Calculated properties

Within r2SCAN, for the best-conducting or the mean polarisation, ZrCuGeP in P4/nmm (wavelength: 633, thickness: 10) is found to have an Epl of the lowest plasmon mode (best-conducting or average polarization) of 18.46 eV.
Within r2SCAN+rVV10, AgGeBr3 in R3c is found to have a density of 4.75 g/cm3 and a cohesive energy per atom of 2.82 eV atom⁻¹.
Th4AlSn in I422 was studied in phonons alone in r2SCAN, at 300 K, where its electron λ_mfp (300 K, r2SCAN) equals 4.1 nm.
Within DFT-HSE06, PbGe4Se5 in R3m is found to have a calculated minimum direct band gap of 0.67 eV.
Within DFT-r2SCAN, MgAg7 in P-6m2 is found to have an enthalpy of formation of -0.06 eV atom⁻¹.
Within DFT-HSE06, hieratite (K2SiF6) is found to have a calculated minimum direct band gap of 9.73 eV. In experiments on it, the optical gap is 9.6 eV (powder, 7.3 K, exciton peak in synchrotron VUV luminescence excitation spectrum).
Ba2SrO3 in Immm was studied in r2SCAN+rVV10, where its mean atomic volume equals 19.6 Å^3/atom.
Within the learned potential PET-MAD, at its own relaxed structure and not DFT's, Nb5Au2Cd in P4/mmm is found to have a MLIP-relaxed volume of 18.23 Å^3/atom, a formation energy from a machine learning potential at its own optimized geometries of -0.107 eV atom⁻¹ and a ΔE_MLIP vs. competing phases (all phases MLIP-relaxed) of 21 meV per atom.
YBiO2Se in I4mm was studied in DFT-r2SCAN, where its density equals 7.54 g/cm3, its energy above the convex hull of competing phases equals 82 meV per atom and its cohesive energy per atom equals 5.15 eV atom⁻¹.
TlTaBr5Cl3 in P1 was studied in DFT-HSE06, where its calculated minimum direct band gap equals 2.81 eV and its calculated Eg^SOC equals 2.62 eV.
Within DFT-r2SCAN, PdSeS in P2_13 is found to have a net magnetic moment μ of 0.00 μ_B/atom.
BaMo3N6 in P6_322 was studied in r2SCAN, for the best-conducting or the mean polarisation, where its Epl of the lowest plasmon mode (best-conducting or average polarization) equals 1.28 eV.
Within DFT-HSE06, K2(ClF4)(HF2) in P-1 is found to have a calculated VBM–CBM gap of 6.06 eV.
VSe2 in P-3m1 was studied in DFT-PBEsol, where its mean atomic volume equals 19.1 Å^3/atom.
CaGa2I4 in C2/m was studied in DFT-r2SCAN, where its electronic contribution to the dielectric constant from r2SCAN equals 5.94.
K2TlAsS3 in Cm was studied in DFT-r2SCAN, where its density equals 3.81 g/cm3, its energy above the convex hull of competing phases equals 30 meV per atom and its cohesive energy per atom equals 3.08 eV atom⁻¹.